Simulation summary

PBE+D3(BJ) run on BiSb3SeTe5 (Cm), neutral Sb vacancy (site 2 of 3), 30-atom cell finished: average outward displacement of the defect's nearest neighbors = -0.013 angstrom, largest host-atom relaxation distance = 0.183 angstrom
GGA-PBE run on (110)-oriented half-Heusler lithium zinc nitride surface, thickness t = 5.2 Å finished: mean NN distance = 2.060 angstrom, slab thickness d between the centres of the outermost atoms = 3.971 angstrom, shortest interatomic distance = 1.989 angstrom
LDA run on MoWS4 (P-6m2), under -1% of biaxial strain in the (0001) plane finished: calculated largest energy gap near the Fermi level = 0.897 eV, calculated energy gap between occupied and unoccupied states = 0.897 eV [experimental value: unstrained MoWS4 (alloy, P63/mmc): band gap = 1.4 eV (photoluminescence at ambient conditions)]
LAK run on SnIn2Au2Sb (Pmm2), Ag-for-In substitution (Ag(In)) (site 1 of 4), on 1 of 8 sublattice sites finished: average DOS within approximately ±0.4 eV of the Fermi level = 0.324 states/eV per atom
HSEsol run on diamond cubic silicon (Fd-3m) finished: calculated direct band gap = 3.303 eV [experimental value: smallest direct gap = 3.48 eV]
r²SCAN+rVV10 run on (11-20)-oriented wurtzite cadmium oxide surface, thickness t = 3.6 Å finished: ionisation energy = 5.86 eV
HSE06@PBE run on TlMoCs2F6 (Fm-3m) finished: magnetization M = 0.30 μ_B/atom
GGA-PBEsol run on ReWBa2O6 (Fm-3m), neutral O vacancy (V(O)), 30 atoms per supercell (remark: doubtful) finished: average DOS within approximately ±0.4 eV of the Fermi level = 0.345 states/eV per atom
PET-OMat-S (machine-learned potential) run on SiC (C2/m), (100) surface, 5.0 Å film finished: surface energy σ = 1.83 J m⁻² [experimental value: SiC (phase not stated): mean surface energy = 2.8 J/m² (ceramic)]
LDA run on (010)-oriented ordered Hf0.5Zr0.5O2 surface (Pmmn), thickness t = 7.2 Å (remark: doubtful: it includes the strain energy of another functional's geometry) finished: surface energy σ = 1.32 J m⁻²
LDA run on VTi2HfO8 (P2) (remark: doubtful: it includes the strain energy of another functional's geometry) finished: energy relative to the composition-weighted average of Ti3VO8 and Hf3VO8 in their C222 forms = 8.456 meV per atom
r²SCAN+SOC run on Pd2ThH2 (P6/mmm) (remark: doubtful: it includes the strain energy of another functional's geometry) finished: E_form = -0.56 eV atom⁻¹
LDA run on 1T-chromium ditelluride (P-3m1), nanosheet, 1L (remark: doubtful: it includes the strain energy of another functional's geometry) finished: E_form = 0.07 eV atom⁻¹
HSE run on Ag2ReCl6 (R-3), neutral Re vacancy (V(Re)), 36 atoms per supercell finished: calculated largest energy gap near the Fermi level = 0.859 eV, calculated energy gap between occupied and unoccupied states = 0.356 eV, net spin magnetisation per cell = 5 Bohr magnetons, largest on-site spin moment = 1.356 Bohr magnetons
GGA-PBE run on (10-10)-oriented hexagonal close-packed nickel surface, thickness t = 8.6 Å finished: work function Φ = 4.96 eV [experimental value: Ni (phase not stated): work function = 5.15 eV (thermionic)]
HSE03 run on (11-20)-oriented ordered Sc0.5Ga0.5N surface (P3m1), thickness t = 6.7 Å finished: electron affinity (EA) = 2.17 eV